{"formula": "ZrTi3N4", "sg": "Cmmm", "case": "+1% uniaxial strain along [100]", "xc": "r2SCAN", "average volume per atom [Å³/atom]": 10.3}
{"formula": "CaHgOS", "sg": "#186", "case": "ε_biax = -1.6% in the (0001) plane", "xc": "r2SCAN", "average volume per atom [Å³/atom]": 19.5}
{"formula": "hafnium carbide (HfC)", "sg": "#186", "case": "starting from P63mc structure 1", "xc": "PBE", "average volume per atom [Å³/atom]": 15.7}
{"formula": "BiSbS3", "sg": "#5", "case": "ε_biax = +3% in the (001) plane", "xc": "CHGNet 0.3.0 (machine-learned potential)", "average volume per atom [Å³/atom]": 27.3}
{"formula": "LaAgO2", "sg": "#166", "case": "at p = 5 GPa", "xc": "PBE+SOC", "average volume per atom [Å³/atom]": 18.8}
{"formula": "Al4P2AsSb", "sg": "#111", "case": "-1.2% uniaxial deformation along [110]", "xc": "MACE-MPA-0 (machine-learned potential)", "average volume per atom [Å³/atom]": 23.1}
{"formula": "Pb3SSe2", "sg": "#164", "xc": "PBEsol", "average volume per atom [Å³/atom]": 27.4}
{"formula": "hcp silver", "sg": "#194", "case": "+0.5% uniaxial deformation along [0001]", "xc": "LDA", "average volume per atom [Å³/atom]": 16.4, "experiment": "unstrained Ag (P63/mmc): volume 17.81 Å³/atom (diffraction)"}